DFT results

Calculations on Y₂Ni₅Si₃ (yttrium nickel silicide) (space group Ibam) with r2SCAN yield a bulk modulus of 147 GPa. Calculations on a neutral strontium-site vacancy (V_Sr) in Sr₄Ir₆O₁₉ (strontium iridium oxide) (space group I23) (Sr-rich) with r2SCAN yield a formation enthalpy of 8.44 eV. With r²SCAN+rVV10, we obtain for Cs₂AgVS₄ (cesium silver vanadium sulfide) (space group Fddd) a cell volume per atom of 30.3 Å^3/atom. Experimentally, it has a volume of 30.87 Å³/atom (diffraction). With r2SCAN, we obtain for Hf₂ZrAs (hafnium zirconium arsenide) (space group P4₂/n) a shear modulus of elasticity of 69 GPa and a Young's modulus E of 176 GPa. Calculations on manganese bismuth telluride (space group R3̄m) with r²SCAN+rVV10 yield an interlayer slip barrier per unit area of 2.33 meV/Å². With r²SCAN+U, we obtain for Li₅Ni₂Fe₅O₁₂ (lithium nickel iron oxide) (space group C2) a shear modulus of elasticity of 88 GPa and a Young's modulus E of 221 GPa. With r²SCAN+rVV10, we obtain for AgZn2BO4 (space group I-42m) a total magnetic moment per atom of 0.00 μB/atom. With r²SCAN+rVV10, we obtain for ZrNb₃C₄ (zirconium niobium carbide) (space group R3̄m) a cell volume per atom of 11.6 Å^3/atom.